Simulation summary

| compound | space group | case | functional | remark | result | observed |
|---|---|---|---|---|---|---|
| P2O3 (phosphorus trioxide) | Fd-3m | - | PET-OMAD-S+D3(BJ) (machine-learned potential) | - | volume 15.7 Å³ per atom | P2O3 (P21/m): volume 16.60 Å³/atom (diffraction) |
| WVTi2Si8 | C222 | - | rev-vdW-DF2 | - | heat of formation -0.46 eV/atom | - |
| HfTiZr2O8 | I-42m | - | DFT-PBEsol | - | heat of formation -3.42 eV/atom | - |
| zinc blende mercury selenide | - | - | MACE-MPA-0+D3(BJ) (machine-learned potential) | without LO-TO splitting | ω_max(Γ) 116 1/cm | highest zone-centre phonon 133 cm⁻¹ (90 K, Raman scattering) |
| CdZn3Se4 | P-43m | - | PET-MAD-S 1.6 (machine-learned potential) | - | volume 24.2 Å³ per atom | - |
| CuCrO2 (cuprous chromite) | C2/m | - | DFT-PBEsol | - | mean distance between the copper site and the 2 closest atoms 1.839 angstrom | - |
| Ga3In2Hf3 | P-6m2 | - | PET-OMat-S (machine-learned potential) | - | heat of formation -0.19 eV/atom | - |
| Zn3Cd4BeTe8 | Pm | biaxial ε∥ = +1%, (100) plane | DFT (LDA) | - | theoretical band gap Eg 0.90 eV | - |